Calculated properties

## Rb2Al4SnTe8 (space group C2)
DFT (r2SCAN) results
volume: 34 Å³ per atom

## MnAlF6 (space group P-1)
r2SCAN+U results
volume: 11 Å³ per atom

## lithium metaarsenate (space group R3c)
DFT (r2SCAN) results
volume: 9 Å³ per atom
experimental value: LiAsO3 (R-3): volume 9.48 Å³/atom (diffraction)

## Mg2Rh3Sb (space group R-3m)
DFT (PBEsol) results
volume: 17 Å³ per atom

## Mg4Al2Te7 (space group C2)
DFT (r2SCAN) results
volume: 33 Å³ per atom

## YHfN2 (space group R-3m)
DFT (r2SCAN) results
volume: 13 Å³ per atom

## BiOF2 (space group P-1)
HSE06+D3 results
volume: 17 Å³ per atom

## orthorhombic bismuth titanate (space group Aea2)
r2SCANh results
volume: 13 Å³ per atom
experimental value: Bi4Ti3O12 (Fmmm): volume 12.97 Å³/atom (diffraction)

## CaMgMn2O4 (space group Pmn2_1)
DFT (r2SCAN) results
volume: 14 Å³ per atom

## LiCu2TaTe4 (space group P-42m)
r2SCAN+rVV10 results
volume: 28 Å³ per atom

## SnGeS2 (space group P2_1)
r2SCAN+rVV10 results
volume: 25 Å³ per atom

## In11S16 (space group C2/m)
DFT (PBEsol) results
volume: 23 Å³ per atom

## Ta3VMo2Si12 (space group C222), no spin
DFT (r2SCAN) results
volume: 14 Å³ per atom

## AlCH (space group P4/nmm)
r2SCAN+rVV10 results
volume: 11 Å³ per atom

## Ca2Zn17 (space group R-3m)
DFT (r2SCAN) results
volume: 16 Å³ per atom

## Mg2NiCuSnSb (space group R3m)
r2SCAN+rVV10 results
volume: 19 Å³ per atom

## silicon triboride (space group Imma)
r2SCAN+rVV10 results
volume: 10 Å³ per atom

## MgHf3N (space group Cmcm)
DFT (r2SCAN) results
volume: 18 Å³ per atom

## HfVF6 (space group Fm-3m)
PBE0 results
volume: 17 Å³ per atom
experimental value: volume 16.25 Å³/atom (diffraction)

## MoGaAl4 (space group P6_322)
DFT (r2SCAN) results
volume: 15 Å³ per atom

## TlBiW2O8 (space group C2/c)
r2SCAN+rVV10 results
volume: 14 Å³ per atom

## MgSn2S4 (space group Fd-3m)
DFT (r2SCAN) results
volume: 24 Å³ per atom

## Na5Ca4(AsO4)4F (space group I-4)
DFT (r2SCAN) results
volume: 13 Å³ per atom

## Cr2AlB2 MAB phase
DFT (PBEsol) results
volume: 9 Å³ per atom

## Ge3SeS2 (space group P2_1/m)
r2SCAN+rVV10 results
volume: 25 Å³ per atom

## Hf2TiO6 (space group I4_1/a)
DFT (r2SCAN) results
volume: 11 Å³ per atom

## ScTa2S6 (space group P-31m)
r2SCAN+rVV10 results
volume: 21 Å³ per atom

## Ag10Pb3S2F4 (space group I4/mmm)
DFT (r2SCAN) results
volume: 18 Å³ per atom

## vanadium dioxide (space group P4/nmm)
r2SCAN+D4 results
volume: 10 Å³ per atom
experimental value: VO2 (P21/c): volume 9.84 Å³/atom (diffraction)

## PtAlSi (space group F-43m)
DFT (r2SCAN) results
volume: 16 Å³ per atom

## HfNb (space group Pm-3m)
DFT (r2SCAN) results
volume: 20 Å³ per atom

## Au4Cd3Zn (space group P4/mmm)
DFT (r2SCAN) results
volume: 18 Å³ per atom